Simulation summary

RbKSr2I6 [No. 146]
functional: DFT (PBEsol)
lattice parameter a: 8.646 Å
lattice parameter c: 21.95 Å

BaGeAs2O8 [No. 12], neutral Ge-on-As antisite defect (Ge_As), calculated in a cell of 36 atoms
functional: hybrid DFT (HSE06)
mean outward relaxation of the nearest neighbours around the defect: 0.077 Å
maximum host-atom displacement Δr_max: 0.170 Å

TaNb2WSe8 [No. 25], neutral Ta self-interstitial (Ta_i), relative to the pure elements, supercell of 24 atoms
functional: r2SCAN+rVV10
formation enthalpy: -0.40 eV

D022 MoNi3 [No. 139]
functional: EAM (force field)
elastic modulus C11: 136.2 GPa
elastic modulus C12: 198.1 GPa
elastic modulus C13: 127.4 GPa
elastic modulus C33: 159.6 GPa
elastic modulus C44: 90.52 GPa

B20 ruthenium monosilicide
functional: hybrid DFT (HSE06)
computed largest gap near E_F: 0.766 eV
computed E_gap (HOMO-LUMO): 0.766 eV
measured: band gap = 0.26 eV (electrical transport)

Rh2Ni3 [No. 166], (10-11) facet, thickness t = 4.5 Å
functional: DFT (r2SCAN)
remark: doubtful
net magnetization: 1.00 Bohr magnetons per atom

CrIr3 [P63/mmc]
functional: DFT (LDA)
net magnetization: 0.02 Bohr magnetons per atom

Zr3S2Se4 [No. 12], ultrathin sheet, 2 ML
functional: TM
electron affinity χ: 5.18 eV

SnMoSe4 [No. 8], neutral vacant Sn site (Va_Sn), relative to the pure elements, supercell of 36 atoms
functional: hybrid DFT (HSE06)
remark: doubtful: it includes the strain energy of another functional's geometry
formation enthalpy: 1.29 eV

zirconium monotelluride (ZrTe) [No. 187], Mn atom occupying a Zr lattice site (Mn_Zr), on 1 of 18 sublattice sites
functional: HSE12
net spin magnetisation per cell: 4.248 μ_B
max. atomic spin moment m_s: 4.557 μ_B

CrCo [Pmma]
functional: DFT (PBEsol)
cell volume per atom: 10.5 Å3/atom

ordered YTe0.5Se0.5 [No. 99], (110) facet, thickness t = 11.6 Å
functional: DFT (PBEsol)
density of states within about 0.2 eV of the Fermi energy: 0.616 states/eV per atom